DFT results

formula & space group & case & theory & remark & result & measured \\
\hline
YAu intermetallic & Cmcm, no. 63 & - & DFT-PBEsol & - & lowest optical phonon frequency at Γ (imaginary shown as negative) 70.82 cm-1 & - \\
Zr$_{2}$Ti$_{2}$CoIrSi$_{4}$ & C222, no. 21 & - & DFT-r2SCAN & - & volume 15.7 Å³/atom & - \\
ordered Hf$_{0.5}$Ti$_{0.5}$Se$_{2}$ & C2/c, no. 15 & - & rVV10 & - & bulk modulus B$_{0}$ 36 GPa & - \\
AgSr$_{6}$N & C2/m, No. 12 & - & DFT-HSE06 & - & bulk modulus B$_{0}$ 18 GPa & - \\
chalcopyrite MgSiAs$_{2}$ & - & - & EV93 & - & computed E$_{gap}$ 1.62 eV & band gap = 1.83 eV \\
In$_{5}$N$_{2}$AsSb$_{2}$ & R3m, no. 160 & - & PET-OMat-S (machine-learned potential) & without LO-TO splitting & top zone-centre optical mode 485 cm-1 & - \\
ordered PbSe$_{0.75}$Te$_{0.25}$ & Cmmm, no. 65 & - & DFT-r2SCAN & - & formation energy from the elements -0.63 eV atom⁻¹ & - \\
CuIn$_{3}$P$_{2}$S$_{2}$ & P$\bar{4}$m2, no. 115 & - & DFT (LDA) & - & arithmetic mean of the Voigt and Reuss shear moduli 29.30 GPa; Hill-averaged Young's modulus 77.62 GPa; elastic modulus C$_{11}$ 125.4 GPa; elastic modulus C$_{12}$ 37.27 GPa; elastic modulus C$_{13}$ 61.13 GPa; elastic modulus C$_{33}$ 94.72 GPa & - \\
indium gallium aluminum arsenide (In$_{3}$Ga$_{2}$AlAs$_{6}$) & P$\bar{4}$m2, no. 115 & - & PET-OMat-S (machine-learned potential) & - & lowest optical phonon frequency at Γ (imaginary shown as negative) 41.19 cm-1; lattice thermal conductivity (κ$_{xx}$ + κ$_{yy}$ + κ$_{zz}$)/3 at 300 K 14.29 W/(m·K); lattice contribution to the thermal conductivity normal to the c axis at 300 K 16.07 W/(m·K); lattice thermal conductivity in the c direction at 300 K 10.73 W/(m·K); isotopically pure lattice thermal conductivity κ$_{pure}$ at 300 K, averaged over x, y and z 14.34 W/(m·K) & - \\
Ba$_{2}$Zn$_{3}$Sn intermetallic & Pmm2, no. 25 & - & PBEsol+D3(BJ) & - & DOS near E$_{F}$ (about ±0.2 eV) 0.683 states/eV per atom & - \\
Rb$_{2}$AuBr$_{3}$Cl & Amm2, no. 38 & - & DFT-PBEsol & - & volume 35.2 Å³/atom & - \\
YCuMo2O8 & P-1 & - & AM05 & - & computed smallest direct gap 1.054 eV & - \\
KB$_{3}$S$_{5}$ & P1, no. 1 & - & DFT (LDA) & - & computed smallest direct gap 2.463 eV & - \\
YCo2Ge2 & I4/mmm & +3% biaxial strain in the (001) plane, other dimensions held & DFT-PBEsol & without LO-TO splitting & top zone-centre optical mode 278 cm-1 & - \\
WMoRuPt & Pmmm & - & DFT-HSE06 & - & DOS near E$_{F}$ (about ±0.2 eV) 0.425 states/eV per atom; average Fermi velocity 7.307 10⁵ m/s & - \\
LaInCN2O2 & P3m1 & on the lattice of LaYCN2O2 & DFT (LDA) & - & computed smallest direct gap 2.162 eV & - \\
Rb$_{3}$TeF & Pm$\bar{3}$m, no. 221 & +3% biaxial strain parallel to (001) & DFT-PBEsol & - & lowest optical phonon frequency at Γ (imaginary shown as negative) 39.58 cm-1 & - \\
Hf$_{2}$GaBi$_{3}$ intermetallic & P$\bar{4}$m2, no. 115 & -4.5% (001) biaxial strain, out-of-plane dimension fixed & DFT-PBEsol & - & DOS near E$_{F}$ (about ±0.2 eV) 0.371 states/eV per atom; strain energy E$_{s}$ 70.42 meV atom⁻¹; mean biaxial stress (tension positive) -12.11 GPa & - \\
cobalt hafnium tantalum silicide (Co$_{4}$HfTaSi$_{4}$) & Cmmm, no. 65 & - & DFT-r2SCAN & - & electron-phonon mass enhancement parameter λ 0.227; electron mean free path at 300 K 9.948 nm & - \\
sodium silver fluoride (NaAgF$_{2}$) & R$\bar{3}$m, no. 166 & - & DFT-PBEsol & - & volume 15.1 Å³/atom & - \\
strontium lithium silicide (Sr$_{2}$LiSi) & Amm2, no. 38 & - & DFT-PBEsol & - & resistivity ρ at 300 K 89.6 μΩ cm & - \\
Be$_{2}$Ge$_{2}$BiSb$_{3}$ & C2, no. 5 & - & DFT-PBEsol & - & DOS near E$_{F}$ (about ±0.2 eV) 0.040 states/eV per atom & - \\
Si2GeSSe5 & P3m1 & - & rVV10 & - & lowest optical phonon frequency at Γ (imaginary shown as negative) 21.43 cm-1 & - \\
Li$_{2}$AcAlTeSe$_{2}$S & P1, no. 1 & - & DFT-PBEsol & - & formation energy from the elements -1.34 eV atom⁻¹ & - \\